DFT results

Compound, Space group, System, Functional, Remark, Result, experiment
ordered Ta0.75Nb0.25NO, "Cm, no. 8", -, PBEsol, doubtful, direction-averaged hole mass mh (harmonic mean) 1.134 m₀, -
ordered GaSe0.5S0.5, "P-3m1, no. 164", -, PET-OMAD-S+D3(BJ) (machine-learned potential), without LO-TO splitting, highest optical phonon frequency at Γ 342 cm⁻¹, "GaSe0.5S0.5 (alloy, layered hexagonal, P63/mmc): highest zone-centre phonon 340 cm⁻¹ (Raman spectroscopy)"
Pb2NiWO6, "I4/m, no. 87", -, PBE, -, E_f -1.46 eV/atom, -
purple plague (AuAl2), "Fm-3m, no. 225", +0.75% uniaxial deformation along [001], PBE, without LO-TO splitting, highest optical phonon frequency at Γ 253 cm⁻¹, -